First-principles data

[PBEsol] TiAl₃ in P6₃/mmc: ΔHf = -0.3 eV atom⁻¹; vs measured: TiAl3 (I4/mmm): formation enthalpy -148 kJ/mol, or -0.383 eV per atom (at 298 K, by direct reaction calorimetry)